Calculated properties

crystal & space group & system & measured & functional & calculated band gap [eV] \\
\hline
trigonal Mo$_{3}$TiC$_{2}$Sn$_{2}$ & P3m1, #156 & - & - & SCAN & 0.00 \\
half-Heusler TiIrSb & - & under uniaxial strain of -2.4% in the [110] direction & unstrained TiIrSb (F-43m): optical gap 2.4 eV (diffuse reflectance) & mBJ & 0.99 \\
tetragonal ordered Cs$_{0.25}$K$_{0.75}$H & I4/mmm, #139 & under biaxial strain of +2.4% in the (001) plane & - & HSE06 & 3.62 \\
orthorhombic Y$_{2}$Pt$_{2}$Ag & Immm, #71 & fixed Y$_{2}$Pt$_{2}$Cu cell & - & HSE06 & 0.00 \\
orthorhombic Sr$_{3}$Ga$_{4}$ & Immm, #71 & - & - & vdW-DF3-opt2 & 0.00 \\
trigonal TiPtS$_{3}$Te & P3m1, #156 & - & - & HISS & 0.00 \\
Ta5Ni2 & I4/mmm & - & - & r2SCAN+rVV10 & 0.00 \\
hexagonal Nb$_{2}$RuAl$_{3}$ & P6$_{3}$/mmc, #194 & - & - & HSE06 & 0.00 \\